Calculations on ordered Mg$_{0.8}$Cd$_{0.2}$S (space group #156) with DFT (r2SCAN) yield an ordinary refractive index of 2.008 and a refractive index for polarisation parallel to the c-axis of 2.019.

Calculations on P$_2$TeS$_6$ (space group #146) with DFT (r2SCAN) yield an ordinary refractive index of 3.017 and a refractive index for polarisation parallel to the c-axis of 2.274.

Calculations on InScSe$_3$ (space group #36) with DFT (r2SCAN) yield a refractive index for polarisation parallel to the a-axis of 3.046, a refractive index n$_b$ (E ∥ b) of 2.472 and a refractive index for polarisation parallel to the c-axis of 2.994.

Calculations on Ga$_2$ZnTe$_3$S (space group #1) with r²SCAN and r²SCAN+rVV10 yield a n for E ∥ (θ = 54° from z, φ = −52° from x) of 2.803, a n for E ∥ (θ = 80° from z, φ = 46° from x) of 2.897 and a n for E ∥ (θ = 38° from z, φ = 149° from x) of 2.947.

Calculations on Zn2SnGeN4 (space group Pmn21) with DFT (r2SCAN) yield a refractive index for polarisation parallel to the a-axis of 2.526, a refractive index n$_b$ (E ∥ b) of 2.464 and a refractive index for polarisation parallel to the c-axis of 2.535.

With DFT (r2SCAN), we obtain for CsCaCO$_3$F (space group #189) an ordinary refractive index of 1.613 and a refractive index for polarisation parallel to the c-axis of 1.510.

With DFT (r2SCAN), we obtain for Be$_3$SrO$_4$ (space group #190) an ordinary refractive index of 1.721 and a refractive index for polarisation parallel to the c-axis of 1.736.

With DFT (r2SCAN), we obtain for 15R-SiC an ordinary refractive index of 2.557 and a refractive index for polarisation parallel to the c-axis of 2.600. As measured, it has a refractive index of 2.65 (15R, in the basal plane) and a refractive index of 2.69 (15R, at 589.5 nm, along c, 300 K).

With r²SCAN and r²SCAN+rVV10, we obtain for MoO$_3$ (space group #7) a n for E ∥ (θ = 73° from z, φ = 0° from x) of 1.949, a n for E ∥ (θ = 17° from z, φ = 180° from x) of 2.499 and a refractive index n$_b$ (E ∥ b) of 2.554. In experiments on MoO3 (Pnma), the refractive index is 2.3.

Calculations on V$_3$LaO$_9$ (space group #20) with DFT (r2SCAN) yield a refractive index for polarisation parallel to the a-axis of 1.966, a refractive index n$_b$ (E ∥ b) of 1.938 and a refractive index for polarisation parallel to the c-axis of 1.839.

Calculations on As$_2$Se$_5$ (space group #43) with DFT (r2SCAN) yield a refractive index for polarisation parallel to the a-axis of 2.651, a refractive index n$_b$ (E ∥ b) of 2.465 and a refractive index for polarisation parallel to the c-axis of 2.455. When As2Se5 (amorphous, glass) is measured, the refractive index is 2.653 (at 5000 nm).

Calculations on InTe (space group #187) with DFT (r2SCAN) yield an ordinary refractive index of 2.960 and a refractive index for polarisation parallel to the c-axis of 2.851.

Calculations on ordered In$_{0.5}$Ga$_{0.5}$N (space group #122) with DFT (r2SCAN) yield an ordinary refractive index of 2.647 and a refractive index for polarisation parallel to the c-axis of 2.634.

Calculations on BaMg2BiSb (space group P3m1) with DFT (r2SCAN) yield an ordinary refractive index of 3.094 and a refractive index for polarisation parallel to the c-axis of 3.098.

Calculations on Y3AlSe6 (space group Cmc21) with r²SCAN and r²SCAN+rVV10 yield a refractive index for polarisation parallel to the a-axis of 2.606, a refractive index n$_b$ (E ∥ b) of 2.546 and a refractive index for polarisation parallel to the c-axis of 2.577.

With DFT (r2SCAN), we obtain for Nd$_2$(C$_3$H$_2$O$_6$)$_3$·6H$_2$O (space group #155) an ordinary refractive index of 1.550 and a refractive index for polarisation parallel to the c-axis of 1.518.

Calculations on ordered MgSn$_{0.5}$Ge$_{0.5}$N$_2$ (space group #31) with DFT (r2SCAN) yield a refractive index for polarisation parallel to the a-axis of 2.325, a refractive index n$_b$ (E ∥ b) of 2.173 and a refractive index for polarisation parallel to the c-axis of 2.289.

Calculations on Bi$_2$OSe$_2$ (space group #36) with r²SCAN and r²SCAN+rVV10 yield a refractive index for polarisation parallel to the a-axis of 3.736, a refractive index n$_b$ (E ∥ b) of 3.479 and a refractive index for polarisation parallel to the c-axis of 3.261.

With DFT (r2SCAN), we obtain for SmCsGeS$_4$ (space group #19) a refractive index for polarisation parallel to the a-axis of 2.215, a refractive index n$_b$ (E ∥ b) of 2.171 and a refractive index for polarisation parallel to the c-axis of 1.975.

With r²SCAN and r²SCAN+rVV10, we obtain for SrCuPS4 (space group I-4) an ordinary refractive index of 2.345 and a refractive index for polarisation parallel to the c-axis of 2.172.

Calculations on rhombohedral MoS$_2$ with r²SCAN and r²SCAN+rVV10 yield an ordinary refractive index of 3.850 and a refractive index for polarisation parallel to the c-axis of 2.432. Experimentally, it has a refractive index of 4.12 (3-layer polytype, at 1520 nm, in the basal plane, s-SNOM imaging of waveguide modes).

Calculations on CuPt-ordered Ga$_{0.5}$Al$_{0.5}$As with DFT (r2SCAN) yield an ordinary refractive index of 3.137 and a refractive index for polarisation parallel to the c-axis of 3.114.

With DFT (r2SCAN), we obtain for RbAuI$_4$O$_{12}$ (space group #5) a refractive index n$_b$ (E ∥ b) of 1.803, a n for E ∥ (θ = 78° from z, φ = 180° from x) of 2.029 and a n for E ∥ (θ = 12° from z, φ = 0° from x) of 2.108.

With DFT (r2SCAN), we obtain for ZnO (space group P3m1) an ordinary refractive index of 2.099 and a refractive index for polarisation parallel to the c-axis of 2.109. When ZnO (wurtzite, P63mc) is measured, the refractive index is 2.01 (single crystal, at 600 nm, along c). When ZnO (zincite, P63mc) is measured, the refractive index is 2.013 (single crystal, at 589 nm, in the basal plane, natural mineral, often Mn-bearing).

Calculations on CdZnTe2 (space group P-4m2) with DFT (r2SCAN) yield an ordinary refractive index of 2.773 and a refractive index for polarisation parallel to the c-axis of 2.781.

With DFT (r2SCAN), we obtain for Na5Tb4Si4O16F (space group I-4) an ordinary refractive index of 1.721 and a refractive index for polarisation parallel to the c-axis of 1.734.

Calculations on NbInMg$_2$O$_6$ (space group #146) with DFT (r2SCAN) yield an ordinary refractive index of 2.056 and a refractive index for polarisation parallel to the c-axis of 2.023.

With DFT (r2SCAN), we obtain for TeO$_2$ (space group #26) a refractive index for polarisation parallel to the a-axis of 2.303, a refractive index n$_b$ (E ∥ b) of 2.168 and a refractive index for polarisation parallel to the c-axis of 2.086. In experiments on TeO2 (paratellurite, P41212), the refractive index is 2.159 (single crystal, at 6000 nm, along c). In experiments on TeO2 (phase not stated), the refractive index is 2.18 (single crystal, in the basal plane, long-wavelength limit).

Calculations on Ag5BiF8 (space group I-4m2) with DFT (r2SCAN) yield an ordinary refractive index of 1.917 and a refractive index for polarisation parallel to the c-axis of 1.978.

Calculations on SrAl12O19 (space group P63mc) with DFT (r2SCAN) yield an ordinary refractive index of 1.757 and a refractive index for polarisation parallel to the c-axis of 1.751. In the lab, SrAl12O19 (P63/mmc) shows a refractive index of 1.702 (at 589 nm, in the basal plane) and a refractive index of 1.694 (at 589 nm, along c).

Calculations on Ca2B2O5 (space group P212121) with DFT (r2SCAN) yield a refractive index for polarisation parallel to the a-axis of 1.623, a refractive index n$_b$ (E ∥ b) of 1.679 and a refractive index for polarisation parallel to the c-axis of 1.689.

With r²SCAN and r²SCAN+rVV10, we obtain for CaGeTe$_2$ (space group #6) a n for E ∥ (θ = 12° from z, φ = 180° from x) of 3.167, a n for E ∥ (θ = 78° from z, φ = 0° from x) of 3.479 and a refractive index n$_b$ (E ∥ b) of 3.975.